{"formula": "SrCaLi2Sn2", "sg": "P-3m1", "xc": "BEEF-vdW", "heat of formation [eV atom⁻¹]": -0.51}
{"formula": "Al2Te5", "sg": "Cmc2_1", "case": "ε_biax = +2% in the (001) plane", "xc": "HSE06+D3", "length of lattice vector a [angstrom]": 4.226, "cell length b [angstrom]": 16.36, "cell length c [angstrom]": 13.77, "D_calc [g/cm³]": 4.826, "mean nearest-neighbour (NN) spacing [angstrom]": 2.657, "shortest Te nearest-neighbour distance [angstrom]": 2.566}
{"formula": "BaMoO4 (barium molybdate)", "sg": "Cmcm", "experiment": "BaMoO4 (I41/a): volume = 16.67 Å³/atom (298 K, diffraction)", "xc": "DFT-PBEsol", "cell volume per atom [Å^3/atom]": 18.6}
{"formula": "InPbI2Br", "sg": "Cm", "xc": "DFT-r2SCAN", "highest Γ-point phonon frequency of the simulation cell [cm⁻¹]": 132.4}
{"formula": "InGa2Al3As4Bi2", "sg": "Cm", "xc": "DFT-r2SCAN", "calculated band gap Eg [eV]": 0.00}
{"formula": "WSTe", "sg": "F-43m", "case": "cell parameters taken from SnSTe", "xc": "DFT-r2SCAN", "mean nearest-neighbour (NN) spacing [angstrom]": 2.619, "average W-site bond length (3 nearest neighbors) [angstrom]": 2.376}
{"formula": "Cs2Zn3Zr2S8", "sg": "P-1", "xc": "r2SCAN+rVV10", "cell volume per atom [Å^3/atom]": 26.7}
{"formula": "Bi4SOSe2Cl4", "sg": "Cm", "xc": "PET-OMat-S+D3(BJ) (machine-learned potential)", "remark": "doubtful: it relaxed to a cell whose proportions differ from the given one's by over 8%", "wavenumber of the lowest-lying optical phonon at the Brillouin zone centre (negative if imaginary) [cm⁻¹]": 16.35}
{"formula": "Ca2Rh3", "sg": "Immm", "xc": "DFT-r2SCAN", "heat of formation [eV atom⁻¹]": -0.37}
{"formula": "SnCd5Se5Te", "sg": "P3m1", "xc": "DFT-PBEsol", "density of electronic states g(E) within roughly 0.4 eV on either side of the Fermi level [states/eV per atom]": 0.160, "G_VRH [GPa]": 27.80, "E_Hill [GPa]": 73.11, "elastic stiffness c11 [GPa]": 101.2, "elastic stiffness c12 [GPa]": 47.06, "elastic stiffness c13 [GPa]": 49.91}
{"formula": "AgLaZnIn2", "sg": "I4mm", "xc": "WC", "heat of formation [eV atom⁻¹]": -0.37}
{"formula": "PbHg2S3", "sg": "Cc", "xc": "DFT-PBEsol", "directional harmonic mean hole mass ⟨1/mh*⟩⁻¹ [mₑ]": 0.939, "G_VRH [GPa]": 7.71, "E_Hill [GPa]": 21.31, "VRH Poisson's ratio": 0.382, "polycrystalline longitudinal sound velocity [km/s]": 2.355, "transverse wave speed cT in a polycrystalline solid [km/s]": 1.030}
{"formula": "KNaZn2As2", "sg": "P-3m1", "xc": "SOGGA", "heat of formation [eV atom⁻¹]": -0.36}
{"formula": "Ta3PtN", "sg": "Pm-3m", "xc": "rVV10", "heat of formation [eV atom⁻¹]": -0.65}
{"formula": "CsLuO2", "sg": "P63/mmc", "xc": "MACE-MPA-0 (machine-learned potential)", "wavenumber of the lowest-lying optical phonon at the Brillouin zone centre (negative if imaginary) [cm⁻¹]": 38.21}
{"formula": "HfZnGa2", "sg": "P4/mmm", "xc": "DFT-HSE06", "wavenumber of the lowest-lying optical phonon at the Brillouin zone centre (negative if imaginary) [cm⁻¹]": 120.5}
{"formula": "TiZn2Si", "sg": "P4/mmm", "case": "ε_biax = -2% in the (001) plane", "xc": "DFT (LDA)", "cell volume per atom [Å^3/atom]": 13.0}
{"formula": "paramontroseite vanadium dioxide", "sg": "Pnma", "case": "ε_biax = -1% in the (001) plane", "experiment": "unstrained VO2 (Pnma): volume = 11.21 Å³/atom (diffraction)", "xc": "optPBE-vdW", "cell volume per atom [Å^3/atom]": 10.7}
{"formula": "In3GaTeS3", "sg": "Pm", "case": "ε_biax = +1% in the (001) plane", "xc": "DFT-HSE06", "calculated smallest valence-to-conduction band gap at the same k-point [eV]": 2.094}
{"formula": "HfRu4Zn2Ge", "sg": "P4/mmm", "xc": "HSEsol", "cell volume per atom [Å^3/atom]": 13.8}
{"formula": "AuZn5", "sg": "P-62m", "xc": "PBEsol+SOC", "density of electronic states g(E) within roughly 0.2 eV on either side of the Fermi level [states/eV per atom]": 0.174}
{"formula": "KCa2InBr6", "sg": "R3", "xc": "DFT (LDA)", "cell volume per atom [Å^3/atom]": 31.9}
{"formula": "Cd3Zn2S5", "sg": "I-4m2", "xc": "PET-OMAD-S (machine-learned potential)", "heat of formation [eV atom⁻¹]": -0.70}
{"formula": "Ag3PS4", "sg": "Pmn21", "case": "+1% biaxial strain in the (100) plane", "experiment": "unstrained Ag3PS4 (Pmn21): volume = 21.32 Å³/atom (diffraction)", "xc": "r2SCAN+D4", "cell volume per atom [Å^3/atom]": 21.2}